Al2CS in R-3m was studied in r2SCAN meta-GGA, where its ρ_calc equals 3.392 g/cm³, its mean NN distance equals 2.207 Å, its length of lattice vector a equals 3.187 Å, its c equals 16.36 Å and its mean distance between the aluminum site and the 6 closest atoms equals 2.307 Å.
Within HSE06 hybrid DFT, Be3CdS3Se in Pmm2, no. 25 (remark: doubtful: it includes the strain energy of another functional's geometry) is found to have a ΔHf of -0.94 eV atom⁻¹.
Al5Co2 in P63/mmc, no. 194 ((11-20)-plane biaxial strain: +1.6%) was studied in GGA-PBEsol, where its average volume per atom equals 13.8 A^3/atom. Experimentally, unstrained Al5Co2 (P63/mmc) has a volume of 13.67 Å³/atom (diffraction).
CuNiPTe2 in Cmc21, no. 36 was studied in MACE-MPA-0 (machine-learned potential), where its ΔHf equals -0.08 eV atom⁻¹.
Pt4CaSrSb4 in P4mm, no. 99 ((001)-plane biaxial strain: +4.5%) was studied in OFR2, where its average volume per atom equals 23.4 A^3/atom.
Within GGA-PBEsol, NaRuS3 in R-3 is found to have a ΔHf of -0.51 eV atom⁻¹.
FeNaCs2Br6 in Fm-3m, no. 225 was studied in GGA-PBEsol (remark: not the ground state; doubtful), where its electron effective mass m* equals 2.24 mₑ.
SrRu2O6 in P-31m was studied in N12, where its theoretical VBM–CBM gap equals 0.00 eV. In the lab, it shows a band gap of 0.4 eV (single crystal, 10 K, Ru L3 RIXS).
Within rev-vdW-DF2, Sn2As2Te5 in P3m1, no. 156 (P3m1 ordered phase, 21% dissimilar pairs) is found to have an average DOS within approximately ±0.4 eV of the Fermi level of 0.212 states/eV per atom and a configurational energy relative to the ordered P-3m1 structure containing 29% unlike pairs of 2.999 meV/atom.
Ni3Pt5 in R-3m, no. 166 was studied in SevenNet-0 (machine-learned potential), where its VRH shear modulus G equals 68.71 GPa, its polycrystalline Young's modulus (Hill) equals 188.7 GPa, its elastic modulus C11 equals 370.0 GPa, its elastic modulus C12 equals 205.4 GPa, its elastic modulus C13 equals 181.0 GPa and its elastic modulus C33 equals 361.5 GPa.
AlAuGeSe4 in I-4, no. 82 was studied in r2SCAN meta-GGA, where its bulk elastic modulus equals 41 GPa.
Within RPA@r2SCAN, YO2 in Fm-3m, no. 225 is found to have a ΔHf of -2.94 eV atom⁻¹.
Within GGA-PBEsol, In2Ba in Imma, no. 74 is found to have an elastic Debye temperature θD of 206.2 K.
Ga2Al3B3N8 in P-6m2 was studied in r2SCAN+D3(BJ), where its length of lattice vector a equals 2.957 Å, its c equals 27.95 Å, its ρ_calc equals 2.863 g/cm³ and its mean NN distance equals 1.707 Å.
Within r2SCAN meta-GGA, ZrCu2BeS4 in Ama2, no. 40 is found to have a ΔHf of -1.04 eV atom⁻¹.
TaFeGa5 in P4/mmm was studied in r2SCAN meta-GGA, where its average volume per atom equals 15.1 A^3/atom.
CaCu2Sn2 in I4/mmm was studied in DFT-LDA, where its average DOS within approximately ±0.2 eV of the Fermi level equals 0.339 states/eV per atom.
Bi2Ca5O2 in P4/mmm, no. 123 ((001)-plane biaxial strain: +3.6%) was studied in HSE06 hybrid DFT, where its photon energy at which the absorption coefficient reaches 10 μm⁻¹ equals 2.218 eV, its optical reflectance for 589 nm light equals 28.20 %, its index of refraction n for 589 nm light equals 3.218, its extinction coefficient κ (λ = 589 nm) equals 0.368, its index of refraction n for 193 nm light equals 0.997 and its extinction coefficient κ (λ = 193 nm) equals 1.642.
TaNb5W4Al2 in I4mm was studied in PET-OMat-S (machine-learned potential), where its average volume per atom equals 17.1 A^3/atom.
Cu2Sr2O5 in Pbam, no. 55 (-1% [001] uniaxial strain) was studied in HSE06 hybrid DFT (remark: doubtful), where its theoretical VBM–CBM gap equals 0.58 eV.
Within r2SCAN meta-GGA, ZrHfS3 in C2/m, no. 12 (+1.6% [100] uniaxial strain) is found to have a length of lattice vector a of 6.357 Å, a lattice parameter b of 10.78 Å, a c of 6.285 Å, a ρ_calc of 5.996 g/cm³, a mean NN distance of 2.526 Å and a shortest Zr–X distance (X in the first shell) of 2.564 Å.
GaInSe2 in P4/mmm, no. 123 was studied in r2SCAN meta-GGA, where its ΔHf equals -0.46 eV atom⁻¹.
Within HSE06+D3, Hf3S5Se in Cm, no. 8 (+1.5% shear, axes [010] and [100]) (remark: doubtful) is found to have an electron effective mass m* of 0.57 mₑ.
ScLiSeTe in R3m, no. 160 was studied in GGA-PBEsol, where its VRH shear modulus G equals 5.40 GPa, its polycrystalline Young's modulus (Hill) equals 15.19 GPa, its elastic modulus C11 equals 53.60 GPa, its elastic modulus C12 equals 39.49 GPa and its elastic modulus C13 equals 25.75 GPa.
LuAgSSe in C2/m was studied in HSE06 hybrid DFT, where its theoretical VBM–CBM gap equals 2.67 eV.
Within GGA-PBEsol, AgZrGe in I4/mmm, no. 139 is found to have an average volume per atom of 17.9 A^3/atom.
Ni2NbTaTi2Ge10 in I4/mmm, no. 139 was studied in GGA-PBEsol, where its ρ_calc equals 8.140 g/cm³, its mean NN distance equals 2.484 Å, its length of lattice vector a equals 5.515 Å, its c equals 16.28 Å and its mean distance between the germanium site and the 12 closest atoms equals 2.826 Å.
UNa2O3 in C2/m, no. 12 was studied in HISS, where its average volume per atom equals 14.2 A^3/atom.
Within GGA-PBEsol, Ni3PO7 in R3m, no. 160 (remark: not the ground state; doubtful) is found to have an average volume per atom of 10.5 A^3/atom.
Within r2SCAN+rVV10, In3Pd4 in I4/mmm, no. 139 is found to have an average DOS within approximately ±0.2 eV of the Fermi level of 0.391 states/eV per atom.
Within DFT-LDA, AlPt8 in I4/mmm, no. 139 (-1% [001] uniaxial strain) is found to have an average volume per atom of 14.6 A^3/atom.
Within SCAN+rVV10, BiPSe3 in P21/m is found to have a ΔHf of -0.05 eV atom⁻¹.